[HSE06] GeSi3 (P-4m2), neutral silicon vacancy defect (next to 4 Si), periodic cell with 64 atoms: highest spin moment of any atom = 0.082 μB
[PBE] 2H-BaMnO3 (P6_3/mmc) (remark: not the ground state): highest spin moment of any atom = 2.451 μB; vs measured: ordered moment 1.31 μB (for Mn, 1.7 K, neutron powder diffraction)
[r²SCAN] InGa2P3 (P6_3mc), neutral indium vacancy defect, periodic cell with 36 atoms: highest spin moment of any atom = 0.380 μB
[LDA+U] CrSBr (Pmmn), sheet, 1 layer: highest spin moment of any atom = 2.857 μB
[rev-vdW-DF2] MnBi2S2Te2 (R3m): highest spin moment of any atom = 4.186 μB
[r2SCAN+D3(BJ)-ATM] Gd2O3, (0001) thin film, t ≈ 12 Å, outermost O atoms replaced with Se: highest spin moment of any atom = 6.935 μB
[PBE] TiVO4 (Pmn21), (010) surface, 3.7 Å film: highest spin moment of any atom = 0.550 μB
[PBE+D3(BJ)] Ga5AlPAs5 (Pm), neutral As-on-Ga antisite (site 5 of 5), 24-atom cell: highest spin moment of any atom = 0.000 μB
[PBE] MgMnTe2 (P-4m2): highest spin moment of any atom = 4.162 μB
[PBEsol] Ti2Rh5Cu2Al5 (P4mm) (remark: doubtful): highest spin moment of any atom = 0.113 μB
[PBEsol] Hf3ZrO8 (I-42m), neutral Li interstitial, 24-atom cell: highest spin moment of any atom = 0.177 μB
[r²SCAN] Cs2MnHgF6 (Fm-3m): highest spin moment of any atom = 2.887 μB